With r2SCAN+U, we obtain for Fe6O7 (iron oxide) [R3] a mass per unit volume of 4.80 g/cc and a formation energy with respect to competing phases of 78 meV/atom.

Calculations on Rb3TaSe5 (rubidium tantalum selenide) [P63/m] with r2SCAN+rVV10 yield a mass per unit volume of 5.09 g/cc, a formation energy with respect to competing phases of 68 meV/atom, an atomisation energy per atom of 3.84 eV per atom and a total DOS at the Fermi energy of 0.49 per eV per atom.

Calculations on AgSrF4 (silver strontium fluoride) [I4/mcm] with PBE yield a mass per unit volume of 4.65 g/cc, a formation energy with respect to competing phases of -6 meV/atom and an atomisation energy per atom of 4.01 eV per atom.

Calculations on the Ta-Rh-Sn compound Ta6RhSn [Pm-3] with PBE yield a total magnetic moment per atom of 0.00 μB/atom.

Calculations on Y5Fe2O12 (yttrium iron oxide) [C2/m] with r2SCAN+U yield a mass per unit volume of 5.16 g/cc, a formation energy with respect to competing phases of 25 meV/atom and a total DOS at the Fermi energy of 0.14 per eV per atom.

Calculations on AlHTe [Pmn21] with HSE06 yield a theoretical direct band gap of 3.27 eV, a mass per unit volume of 3.09 g/cc and a formation energy with respect to competing phases of 35 meV/atom.

Calculations on the (110) surface plane of Sc-Rh-Sn compound ScRh2Sn [Fm-3m] with r2SCAN yield a work function φ of 4.07 eV.

With r2SCAN, we obtain for YTaO4 (yttrium tantalum oxide) [Cmc21] (spin-paired calculation) a formation enthalpy of -3.47 eV per atom. Experiment gives YTaO4 (M' monoclinic, P2/c) a formation enthalpy of -2067 kJ/mol (powder, 298 K, oxide melt solution calorimetry with literature oxide enthalpies).

With r2SCAN+rVV10, we obtain for RbMn3CrO8 (rubidium manganese chromium oxide) [R3m] a mean atomic volume of 14.7 Å3/atom.

With r2SCAN+U, we obtain for Al5Cr3O12 (aluminum chromium oxide) [P1] a mass per unit volume of 4.46 g/cc and a formation energy with respect to competing phases of 18 meV/atom.

Calculations on MoMnP (molybdenum manganese phosphide) [P-62m] with PBEsol, Reuss's bound at 300 K yield a Reuss-averaged bulk modulus at 300 K (PBEsol) of 279.4 GPa.

With r2SCAN, we obtain for LiSr2ReO6 [I4/m] a total magnetic moment per atom of 0.00 μB/atom.

Calculations on KNi4S4 (potassium nickel sulfide) [I4/m] with r2SCAN yield a mass per unit volume of 4.48 g/cc, a formation energy with respect to competing phases of 61 meV/atom, an atomisation energy per atom of 4.07 eV per atom and a total DOS at the Fermi energy of 0.59 per eV per atom.

With PBEsol, we obtain for the Ir-Bi compound IrBi2 [Pnnm] a mass per unit volume of 13.55 g/cc and a total DOS at the Fermi energy of 0.40 per eV per atom.

With r2SCAN, we obtain for Cu2ZnTiSe4 (copper zinc titanium selenide) [I-42m] a formation enthalpy of -0.71 eV per atom.

Calculations on Mn2TlAsTe [I4mm] with r2SCAN+rVV10 yield a mean atomic volume of 25.4 Å3/atom.